Calculated properties

compound; symmetry; case; method; remark; result; measured
NbTe3; P21/m; -; r²SCAN+rVV10; -; volume per atom 27 Å^3/atom; -
Br6CeRb2; Fm-3m; -; r²SCAN+rVV10; -; volume per atom 35 Å^3/atom; -
Mg3Ga4S9; P-3m1; -; r²SCAN+rVV10; -; "vertical energy spacing from the valence band edge to the next band below 0.00 eV; minimum CB to CB+1 separation ΔE_min around the CBM 0.09 eV; smallest energy separation to the next band among states near the valence band maximum 0.00 eV; electron effective mass averaged in the layer plane 0.20 mₑ"; -
BiBrO2Pb; I4mm; -; G0W0 with the Bethe-Salpeter equation (from r²SCAN); estimated for the indirect exciton, with the direct one at 3.06 eV; theoretical optical bandgap at the G0W0/BSE level 2.90 eV; BiBrO2Pb (alloy, I4/mmm): band gap 2.3 eV (absorption edge in diffuse reflectance at ambient pressure)
CdCu2Zr; Fm-3m; -; r²SCAN with the coupling to phonons; -; r2SCAN Sommerfeld coefficient 3.91 mJ/(mol K²); -
Cl4NNa2Re; P4mm; -; rev-vdW-DF2; -; crystal density 3.56 g/cm3; -
H3NiSr; Pm-3m; -; r2SCAN meta-GGA; -; volume per atom 10 Å^3/atom; -
AsNa; P212121; -; r2SCAN meta-GGA; without LO-TO splitting; ω_max(Γ) 228 cm⁻¹; -
F4SbTl; P21/m; -; HSE06 hybrid DFT; -; theoretical bandgap energy 5.3 eV; -
CaNa2S4Si; Pc; -; r²SCAN+rVV10; -; net magnetization 0.0 μB per atom; -
BaCu4Se3; Cmcm; -; DFT (PBEsol); -; crystal density 6.78 g/cm3; -
Cr2F15Li9; P-1; -; r²SCAN+U; -; theoretical bandgap energy 4.3 eV; -
ScNb3S8; P-3m1; -; r²SCAN, for the best-conducting or the mean polarisation; -; lowest plasmon energy (best-conducting or mean polarization) 1.09 eV; -
chalcopyrite CdGeP2; I-42d; gap: HSE06, wavelength: 589, thickness: 500; r²SCAN with independent particles and HSE06's gap; -; "polarization anisotropy of the absorption onset 0.23 eV; absorption coefficient at 589 nm 3.00 per μm; maximum theoretical power conversion efficiency (PCE) of a solar absorber layer 500 nm thick 23.9 %; ion-clamped dielectric constant within the independent-particle approximation (IPA) 10.06"; electronic permittivity 9.85 (chalcopyrite)
Al3C3Sc; P63/mmc; start: HSE06; GW (G0W0 from HSE06); -; theoretical bandgap energy 1.1 eV; -
PRe2; Pnma; -; r2SCAN meta-GGA; -; "integrated solar absorptance A_sol of an optically flat surface 48 %; plasmonic quality factor −ε_1/ε_2 at 633 nm 0.00; power reflection coefficient at 633 nm 52 %; luminous transmittance in daylight (10 nm film) 16 %; absolute reflectance anisotropy between polarizations at 633 nm 5 points"; -